DFT results

With rVV10, we obtain for Ba2SCl2 in P-3m1 a volume of 32.7 Å³ per atom. With r2SCAN meta-GGA, we obtain for Y₂NiGa in P4/mmm, tetragonal a resistivity times mean free path, ρλ (along c) of 27.46 10⁻¹⁶ Ω m². Calculations on TiV₂Mo in F4̄3m, cubic with HSE06 hybrid DFT yield a density of states within about 0.2 eV of the Fermi level of 1.340 states/eV per atom and a mean Fermi velocity of 4.569 10⁵ m/s. Calculations on zinc nitride in P3̄m1, trigonal with DFT (PBEsol) yield a lowest optical phonon at the zone centre (negative if imaginary) of -120.7 cm⁻¹. Calculations on SrCaSe6 in P-4 with AFQMC yield a cohesive energy of 3.498 eV/atom. Calculations on TaPd in P4/nmm (+1.6% uniaxial strain along [100]) with HISS yield a computed band gap of 0.00 eV. Calculations on In₂GaPSb₂ in P3m1, trigonal with r2SCAN meta-GGA yield a lowest optical phonon at the zone centre (negative if imaginary) of 26.23 cm⁻¹. Calculations on PtNiRu₂ in P4/mmm, tetragonal with r2SCAN meta-GGA yield a lattice constant a of 3.722 Å, a lattice constant c of 3.837 Å, a density of 14.24 g/cm³, a mean distance to the nearest neighbour of 2.632 Å and a mean distance from Ru to its 12 nearest neighbours of 2.659 Å. Calculations on Mg2ZnGa5 in Cmmm with r2SCAN meta-GGA yield a density of states within about 0.2 eV of the Fermi level of 0.338 states/eV per atom. With DFT (PBEsol), we obtain for Ag₅Pb in R32, rhombohedral a lowest optical phonon at the zone centre (negative if imaginary) of 53.42 cm⁻¹. With PET-MAD-S 1.6 (machine-learned potential), we obtain for cubic aluminum antimonide (-2.4% equibiaxial strain in (001)) an energy relative to the unstrained cell of 8.102 meV/atom and a mean in-plane stress, positive in tension of -1.874 GPa. Calculations on Ruddlesden-Popper Sr2TiO4 in I4/mmm (+1.2% shear strain between [110] and [001]) with r2SCAN+D3(BJ)-ATM yield a static permittivity of 53.3. Experiment gives unstrained Sr2TiO4 (Ruddlesden-Popper n=1, I4/mmm) a static permittivity of 37.4 (ceramic, 300 K, dielectric measurement). Calculations on pyrochlore Lu₂V₂O₇ (ε = +2.4% along [110], all other strain components zero) with r2SCAN meta-GGA yield a density of states within about 0.4 eV of the Fermi level of 0.214 states/eV per atom, a spin polarisation near the Fermi level of 99.98 %, a largest spin moment on one atom of 0.895 μB, an energy relative to the unstrained cell of 6.364 meV/atom and a uniaxial stress, positive in tension of 7.472 GPa. In the lab, unstrained Lu2V2O7 (Fd-3m) shows an ordered moment of 0.95 μB (powder, for V, 5 K, SQUID saturation moment per V). With PBEsol+D3(BJ)+SOC, we obtain for Be₂STe in I4̄2d, tetragonal (+1.2% equibiaxial strain in (001)) a computed band gap of 1.85 eV. Calculations on kesterite Cu₂MnGeS₄ with PET-OMat-S (machine-learned potential) yield a shear modulus (Hill average) of 28.24 GPa, a Young's modulus (Hill average) of 74.88 GPa, a highest zone-centre vibration of the computed cell of 365.4 cm⁻¹, a Poisson's ratio (Hill average) of 0.326, a longitudinal speed of sound in a polycrystal of 5.149 km/s and a transverse speed of sound in a polycrystal of 2.616 km/s. With SCAN, we obtain for ScSn₂TaO₆ in Amm2, orthorhombic a computed band gap of 2.65 eV. With MS0, we obtain for Ca3Pd2 in Immm a density of states within about 0.2 eV of the Fermi level of 0.457 states/eV per atom. With DFT (PBEsol), we obtain for ZrTiPt in I4mm, tetragonal an elastic constant C13 of 134.3 GPa, an elastic constant C33 of 187.9 GPa, an elastic constant C44 of 84.56 GPa, a Drude plasma energy (mean over directions) of 4.583 eV, a Drude plasma energy (in the basal plane) of 4.849 eV and a Drude plasma energy (along c) of 3.998 eV. Calculations on zinc telluride in P6₄22, hexagonal (-2.4% equibiaxial strain in (112̄0)) with bond-order (force field) (remark: doubtful: it relaxed to a cell whose proportions differ from the given one's by over 8%) yield an energy relative to the unstrained cell of 9.454 meV/atom and a mean in-plane stress, positive in tension of -2.580 GPa. Calculations on TaSn₂S₂Se₄ in P3m1, trigonal with rVV10 yield an energy of formation of -0.48 eV per atom. Calculations on Zn₃InAlSe₆ in R3, rhombohedral with r2SCAN+D4 yield a hole mass (harmonic mean over directions) of 0.518 m_e. With r2SCAN meta-GGA, we obtain for Tl₂MnSnS₄ in I4̄2m, tetragonal a lattice constant a of 7.892 Å, a lattice constant c of 6.546 Å, a density of 5.790 g/cm³ and a mean distance to the nearest neighbour of 2.638 Å. With r2SCAN meta-GGA, we obtain for Ca₂SeTe in P6̄m2, hexagonal a static permittivity of 8.8. With PET-OMat-S (machine-learned potential), we obtain for PBiO₅ in C2/c, monoclinic a volume of 14.5 Å³ per atom.